At the DFT-LDA level, V_Hg⁰ in cadmium mercury telluride Cd2HgTe3 (I-4m2) (vs. pure elements, 30 atoms/cell) shows a defect formation energy of 1.83 eV.

At the DFT (r2SCAN) level, V_N⁰ in spinel Sn3N4 (28-atom supercell) shows a mean outward shift of the defect site's first shell of neighbours of -0.003 Å and a largest shift of a host atom of 0.140 Å.

According to DFT (PBE), B substituting for C (next to 4 Mo and 2 W) in WMoC2 (Pmm2) (25% B) has a density of states within about 0.4 eV of the Fermi level of 0.364 states/eV per atom.

According to HSE06@PBE, the (110) surface of zinc-blende GaP (F-43m) (5.8 Å film) has an electron affinity of 4.82 eV. Experimentally, the (110) surface of GaP (F-43m) has an electron affinity of 3.74 eV ((110) face, photoemission ionisation energy less the band gap).

According to r²SCAN+rVV10, As substituting for Se (site 4 of 4) in TaWSe4 (P-3m1) (1 in 24) (remark: doubtful: it includes the strain energy of another functional's geometry) has a substitution energy of 1.76 eV.

According to PET-OMat-S (machine-learned potential), the (11-20) ordered In0.5Ga0.5As surface (P3m1) (film 8.4 angstroms in thickness) has a surface energy of 0.39 J/m2.

At the DFT (PBEsol) level, Ge2N2O (Cmc2_1) shows a hole mass (harmonic mean over directions) of 1.460 m_e.

At the TPSS level, the (110) zinc-blende ZnO surface (film 8.0 angstroms in thickness) shows a calculated band gap of 1.32 eV. In experiments on bulk ZnO (zinc blende, F-43m), the band gap is 3.27 eV.